First-principles data

Compound; Symmetry; System; Method; Remark; Result; lab value
monoclinic ScAlO₃ (scandium aluminum oxide); No. 12; (100) face, 10.6 Å film; LDA; -; electron affinity 4.92 eV; -
trigonal CoPtNi intermetallic; No. 156; neutral nickel-site vacancy (VNi), 27-atom cell; PBEsol; -; "average nearest-neighbor outward relaxation at the defect site -0.010 Å; largest host-atom relaxation distance 0.033 Å"; -
orthorhombic LuYAl₂O₆ (lutetium yttrium aluminum oxide); No. 44; hafnium at the lutetium position (HfLu), 1 in 4; PBE; -; "calculated largest energy gap near the Fermi level 4.359 eV; calculated energy of the lowest unoccupied state relative to the highest occupied state 0.000 eV"; -
TaWSi4; C2/m; Nb substituting for W, 16.7% Nb; r²SCAN; -; DOS within ~0.4 eV of E_F 0.232 states/eV per atom; -
orthorhombic ordered Ga₀.₇₅Al₀.₂₅As; No. 25; zinc at the gallium position (ZnGa) (site 2 of 2), 1 in 12; LDA; -; "calculated largest energy gap near the Fermi level 0.773 eV; calculated energy of the lowest unoccupied state relative to the highest occupied state 0.000 eV"; Ga0.75Al0.25As (alloy, F-43m): band gap = 1.81 eV (film, 300 K, direct, reflectivity)
InGaS2; P-6m2; neutral Ga vacancy, 32-atom cell; PBE+D3(BJ); doubtful; largest host-atom relaxation distance 1.017 Å; -
orthorhombic TiNiSi; No. 62; (001) face, 7.0 Å film; LDA; doubtful: it includes the strain energy of another functional's geometry; surface energy 3.17 J m-2; -
tetragonal Ge₂SiN₄; No. 122; -; r²SCAN; -; "calculated largest energy gap near the Fermi level 3.126 eV; calculated energy of the lowest unoccupied state relative to the highest occupied state 3.126 eV"; -
kyanite (Al₂SiO₅); -; cadmium at the aluminum position (CdAl) (site 3 of 4), 1 in 8; PBEsol; -; substitution energy 7.71 eV; -
cubic ScTaFe₂ intermetallic; No. 225; (110) face, 6.4 Å film; PBEsol; doubtful; DOS within ~0.2 eV of E_F 1.356 states/eV per atom; -
ilmenite-type LiNbO3; R-3; -; PBE; -; compression modulus 82 GPa; LiNbO3 (trigonal, R3c): bulk modulus = 114.9 GPa (single crystal, 293 K, Hill average of single-crystal constants, adiabatic, resonance)
orthorhombic Nb₂WCN₂; No. 38; (010) face, 8.8 Å film; PBEsol; -; calculated energy gap 0.00 eV; -
BCT-ZnO; -; (100) face, 11.0 Å film; r²SCAN; -; surface energy 0.77 J m-2; -
CuAl3; C2/m; (010) surface, 4.2 Å film; PBE; doubtful; DOS within ~0.2 eV of E_F 0.456 states/eV per atom; -
monoclinic NbS₂Cl₂; No. 12; isolated sheet, 2 layers; PBE+D3(BJ); -; electron affinity 4.05 eV; -
SnBiSbS₄; -; isolated sheet; PBEsol; doubtful; VBM depth below vacuum 5.78 eV; -
orthorhombic TiTaSi₄ (titanium tantalum silicide); No. 22; neutral titanium-site vacancy (VTi), 36-atom cell, from the pure elements; MACE-MPA-0 (machine-learned potential); -; defect formation energy 3.49 eV; -
monoclinic PdSeS; No. 14; -; PW91; -; calculated energy gap 0.00 eV; PdSeS (alloy, Pbca): band gap = 0.65 eV
monoclinic BiSbTe₃; No. 10; -; PBE+D3(BJ); -; average interlayer spacing 10.17 Å; -
orthorhombic CdZn₃S₃O; No. 38; -; PBE+U; -; hole eff. mass (directional harmonic avg.) 0.389 m_0; -
AuIn₂ intermetallic; -; (110) thin film, about 9 Å thick, with Pt for the outermost Au; WC; -; work function φ 4.35 eV; -
TaMoS4; P-6m2; V substituting for Ta, 1 in 4; LDA; -; "DOS within ~0.4 eV of E_F 0.353 states/eV per atom; cell spin magnetic moment 0.004 μ_B; largest local magnetic moment (spin contribution) 0.001 μ_B"; -
GaSb (gallium antimonide); -; (101̄0) thin film, about 8 Å thick, with As for the outermost Sb; PBE0@PBE; -; VBM depth below vacuum 5.75 eV; -
cubic AuGe₂ (gold germanide); No. 225; (311) face, 7.5 Å film; PBEsol; -; calculated energy gap 0.00 eV; -
hexagonal In₂Bi intermetallic; No. 187; (112̄0) face, 8.1 Å film; PBE; -; surface energy 0.32 J m-2; -
rhombohedral NaBiSSe; No. 160; (112̄0) face, 4.1 Å film; PET-MAD-S 1.6 (machine-learned potential); -; surface energy 0.29 J m-2; -
Rh₃Si₂ (rhodium silicide); -; (0001) thin film, about 10 Å thick; rSCAN; -; DOS within ~0.2 eV of E_F 0.527 states/eV per atom; -
theta-TaN; No. 187; (112̄0) face, 5.9 Å film; WC; doubtful: it includes the strain energy of another functional's geometry; surface energy 3.56 J m-2; -
SnGeSi2O8; P1; -; PBE; doubtful; hole eff. mass (directional harmonic avg.) 6.009 m_0; -
orthorhombic Au₂O₃ (gold oxide); No. 43; -; HSE06@PBE; -; "calculated largest energy gap near the Fermi level 2.372 eV; calculated energy of the lowest unoccupied state relative to the highest occupied state 2.372 eV"; -
tetragonal Cs₂PbSnBr₄Cl₂; No. 139; -; PBEsol; doubtful: the cell and its end members may not have kept one structure; mixing enthalpy with respect to Fm3̄m Cs₂PbSnBr₆ and Fm3̄m Cs₂PbSnCl₆ 1.207 meV atom⁻¹; -
Sb4SeTe5; Cm; Si substituting for Sb (site 3 of 4), 25% Si; r²SCAN; -; "unit cell dimension a 21.35 Å; unit cell dimension b 4.124 Å; c-axis length 7.233 Å; average distance from the impurity site to the 6 nearest atoms 2.945 Å; relative change in volume per atom -4.924 %"; -